{"formula": "Sc2Cd2CP2", "sg": "P-6m2", "xc": "DFT (PBE)", "DOS at the Fermi level [states/eV per atom]": 0.094}
{"formula": "hexagonal CoCu", "sg": "P-6m2", "case": "+0.75% biaxial strain in the (10-10) plane", "xc": "MEAM (force field)", "energy difference ΔE with respect to the unstrained lattice [meV atom⁻¹]": 1.146, "average in-plane normal stress (+ tensile, − compressive) [GPa]": 2.082}
{"formula": "trigonal ordered Sn1.5Ge0.5C", "sg": "P3m1", "xc": "r2SCAN meta-GGA", "average DOS within approximately ±0.2 eV of the Fermi level [states/eV per atom]": 0.140}
{"formula": "tetragonal HfNi2Ta", "sg": "P4/mmm", "xc": "r2SCAN meta-GGA", "remark": "doubtful: it includes the strain energy of another functional's geometry", "ΔHf [eV per atom]": -0.2}
{"formula": "PtTe2 (platinum ditelluride)", "case": "2D sheet", "xc": "DFT (PBE)", "mean nearest-neighbour (NN) spacing [Å]": 2.701, "geometric thickness (center to center of the outermost atoms) [Å]": 2.777, "cell parameter a [Å]": 4.013, "average distance from the Te site to its 3 nearest neighbors [Å]": 2.701}
{"formula": "zinc blende gallium nitride", "sg": "F-43m", "xc": "r2SCAN+D3(BJ)", "cell volume per atom [A^3/atom]": 12, "lab value": "GaN (P63mc): volume = 11.52 Å³/atom (diffraction)"}
{"formula": "Nb5MoC3B3", "sg": "P3m1", "case": "at 2.5 GPa", "xc": "PET-OMAD-S (machine-learned potential)", "cell volume per atom [A^3/atom]": 11}
{"formula": "PbSb2O6-type CaSb2O6", "sg": "P-31m", "case": "+2.4% biaxial strain in the (10-10) plane", "xc": "CHGNet 0.3.0 (machine-learned potential)", "cell volume per atom [A^3/atom]": 14, "lab value": "unstrained CaSb2O6 (P-31m): volume = 13.27 Å³/atom (294 K, diffraction)"}
{"formula": "B1-MoN", "sg": "Fm-3m", "xc": "DFT (PBE)", "cell volume per atom [A^3/atom]": 10, "lab value": "MoN (P63mc): volume = 10.01 Å³/atom (diffraction)"}
{"formula": "hexagonal close-packed rhodium", "case": "+0.8% uniaxial strain along [11-20]", "xc": "MEAM (force field)", "softest optical mode frequency at q = 0 (negative if unstable) [1/cm]": 171.4}
{"formula": "rhombohedral In2N5Sc2Y", "sg": "R3m", "xc": "PET-MAD-S 1.6 (machine-learned potential)", "remark": "without LO-TO splitting", "highest optical phonon frequency at Γ [1/cm]": 656}
{"formula": "hexagonal ordered Mg0.2Zn0.8O", "sg": "P63mc", "xc": "DFT (PBEsol)", "cell volume per atom [A^3/atom]": 12}
{"formula": "TiGeSiO6", "sg": "P2", "case": "-3% biaxial strain in the (001) plane, other dimensions held", "xc": "HSE06 hybrid DFT", "calculated minimum vertical band gap [eV]": 6.413}
{"formula": "lanarkite (O5Pb2S)", "case": "-1% biaxial strain in the (001) plane", "xc": "r2SCAN meta-GGA", "calculated minimum vertical band gap [eV]": 3.773}
{"formula": "monoclinic Ge2N4Si", "sg": "Cc", "case": "+3.38% shear strain between [010] and [001]", "xc": "r2SCAN meta-GGA", "calculated electronic band gap [eV]": 3.1}
{"formula": "ilmenite-type lithium niobate", "sg": "R-3", "xc": "SevenNet-0+D3(BJ) (machine-learned potential)", "softest optical mode frequency at q = 0 (negative if unstable) [1/cm]": 154.0}
{"formula": "Bi3SbTe6", "case": "2D sheet", "xc": "DFT-LDA", "electron affinity (EA) [eV]": 4.6}
{"formula": "tetragonal ordered Zr0.5Ti0.5O2", "sg": "I-4m2", "xc": "PW91", "calculated electronic band gap [eV]": 2.3, "lab value": "Zr0.5Ti0.5O2 (alloy, Pbcn): band gap = 3.65 eV (diffuse reflectance at room temperature)"}
{"formula": "WMo2Si6", "sg": "C222", "xc": "r2SCAN meta-GGA", "cell parameter a [Å]": 4.587, "b-axis length [Å]": 7.940, "lattice constant c [Å]": 6.588, "density [g/cm^3]": 7.533, "mean nearest-neighbour (NN) spacing [Å]": 2.556, "shortest Si nearest-neighbour distance [Å]": 2.546}
{"formula": "InScSe2Te", "case": "2D sheet, on the lattice of ScAsSe2Te", "xc": "DFT (PBE)", "remark": "doubtful", "workfunction [eV]": 5.4}
{"formula": "orthorhombic Cs2S5Si3Sr8", "sg": "Fmm2", "xc": "RPBE", "remark": "doubtful", "average DOS within approximately ±0.4 eV of the Fermi level [states/eV per atom]": 0.460}
{"formula": "tetragonal Mo2Ta", "sg": "I4/mmm", "xc": "DFT (PBEsol)", "density [g/cm^3]": 12.88, "mean nearest-neighbour (NN) spacing [Å]": 2.730, "cell parameter a [Å]": 3.170, "lattice constant c [Å]": 9.569, "average distance from the Mo site to its 8 nearest neighbors [Å]": 2.741}
{"formula": "cubic nickel diarsenide", "xc": "DFT-LDA", "average DOS within approximately ±0.4 eV of the Fermi level [states/eV per atom]": 0.260, "ΔE (vs. C2/c phase) [meV atom⁻¹]": -140.9}
{"formula": "tetragonal BaO6PbSn2", "sg": "P4/mmm", "case": "+1% uniaxial strain along [001], other dimensions held", "xc": "r2SCAN meta-GGA", "effective mass of electrons [m0]": 0.24}